First-principles data

hexagonal LiO (P63/mmc) by SCAN => V/N 7.9 Å³/atom; vs measured: volume = 8.37 Å³/atom (diffraction)